First-principles data

trigonal CdZn3S2Se2 (No. 156) (-3.6% biaxial strain in the (0001) plane) was studied in GLLB-SC, where its mean electron effective mass equals 0.14 electron masses.
Within PET-OMAD-S (machine-learned potential), rhombohedral SnGeSSe (No. 160) (remark: without LO-TO splitting) is found to have a highest zone-center phonon frequency of 220 cm⁻¹.
Within DFT-PBE, cubic perovskite YAlO3 (Pm-3m) is found to have a bulk modulus of 201 GPa. In experiments on YAlO3 (GdFeO3-type perovskite, Pnma), the bulk modulus is 192 GPa (isothermal, from high-pressure compression).
Within DFT-PBEsol, tetragonal ZrWN2 (No. 123) is found to have a density of states within about 0.2 eV of the Fermi level of 0.531 states/eV per atom and a mean Fermi velocity of 6.012 10⁵ m/s.
Within DFT-PBEsol, orthorhombic iron distannide (No. 69) (+2% uniaxial strain along [001]) is found to have a lattice constant a of 5.230 Å, a lattice constant b of 9.069 Å, a lattice constant c of 9.296 Å, a density of 8.836 g/cm³, a mean distance to the nearest neighbour of 2.713 Å and a shortest distance from Fe to its first shell of neighbours of 2.615 Å.
rhombohedral Ga5AlN6 (No. 146) (-1.6% biaxial strain in the (0001) plane) was studied in DFT (r2SCAN), where its volume equals 11.0 Å³ per atom.
In2B3N3P2 (Cm) (at 5 GPa) was studied in DFT (r2SCAN), where its hole mass (harmonic mean over directions) equals 0.642 m_e.
Within PET-OMat-S (machine-learned potential), rhombohedral ordered NiGe0.25Si0.75 (No. 146) (-3.6% biaxial strain in the (0001) plane) is found to have a volume of 11.7 Å³ per atom.
cubic MnRhCd2 (No. 225) was studied in MACE-MPA-0 (machine-learned potential), where its formation energy equals 0.03 eV per atom.
rhombohedral HgZnSeTe (No. 160) (-1% uniaxial strain along [0001]) was studied in MACE-MPA-0 (machine-learned potential), where its lowest optical phonon at the zone centre (negative if imaginary) equals 27.22 cm⁻¹.
Within RPBE, orthorhombic Ca3AsSb (No. 25) (-1% biaxial strain in the (001) plane) (remark: doubtful) is found to have a hole mass (harmonic mean over directions) of 0.688 m_e.
monoclinic GaInO3 (No. 12) (at 6 GPa) was studied in DFT-PBE, where its volume equals 11.7 Å³ per atom. Experimentally, GaInO3 (P63/mmc) at ambient pressure has a volume of 11.42 Å³/atom (diffraction).
monoclinic zinc metastannate (No. 12) (at 6 GPa) was studied in DFT-PBEsol, where its theoretical smallest direct gap equals 0.732 eV. Measurements on ZnSnO3 (R-3) at ambient pressure find an optical gap of 3.7 eV (at an unstated temperature, by optical absorption).
Within DFT-PBE, orthorhombic MgZn4SeTe4 (No. 44) (+1.2% uniaxial strain along [001]) is found to have a hole mass (harmonic mean over directions) of 0.227 m_e, an energy relative to the unstrained cell of 0.476 meV/atom and a uniaxial stress, positive in tension of 0.450 GPa.
Within DFT-PBEsol, trigonal CuGaSSe (No. 156) (-0.75% uniaxial strain along [0001]) is found to have a mean transverse strain of 0.236 %.
Within PET-MAD-S 1.6 (machine-learned potential), D022 NbAl3 (I4/mmm) is found to have a volume of 15.8 Å³ per atom.